formula; space group; system; functional; remark; result; expt.
rhombohedral CrNaSe₂; R3̄m, No. 166; shear strain of +4.5% between the [0001] and [11̄00] directions; LDA; without LO-TO splitting; highest-frequency Γ mode without LO–TO splitting 269 1/cm; -
trigonal V₂Pt₂S₇Te; P3m1, No. 156; -; PBE+D3(BJ); -; total magnetic moment per atom 0.11 μ_B/atom; -
orthorhombic NiPtPdMn; Pmmm, No. 47; at 8 GPa; PBE; -; "electronic density of states at the Fermi level N(E_F) 0.832 states/eV per atom; Fermi velocity averaged over the Fermi surface 3.393 10⁵ m/s; spin polarization near E_F -1.56 %; maximum local spin moment 3.564 μ_B"; -
orthorhombic MoO₃; Cmcm, No. 63; -; optB88-vdW; -; theoretical energy gap 0.00 eV; MoO3 (Pnma): band gap = 2.8 eV (powder, diffuse reflectance)
LiYCu4; F-43m; -0.75% uniaxial strain along [110]; PBEsol; -; "D_calc 6.619 g/cm^3; average nearest-neighbor distance ⟨d_NN⟩ 2.611 Å; minimum distance from Cu to its nearest neighbors 2.450 Å; longest Cu bond length in the first coordination shell 2.532 Å; ⟨ε_⊥⟩ 0.286 %"; -
cubic WO₃; -; under biaxial strain of +1% in the (001) plane, other dimensions fixed; r2SCAN; doubtful; hole effective mass m_h* harmonically averaged over directions 1.688 m₀; -
tetragonal Cr₂VO₆; P4₂/mnm, No. 136; -; r2SCAN; -; total magnetic moment per atom 0.56 μ_B/atom; -
rhombohedral GaSb₃As₄; R3m, No. 160; -; LDA; -; "D_calc 5.319 g/cm^3; average nearest-neighbor distance ⟨d_NN⟩ 2.592 Å; a-axis length 3.891 Å; lattice parameter c 52.48 Å; average Sb-site bond length (4 nearest neighbors) 2.829 Å"; -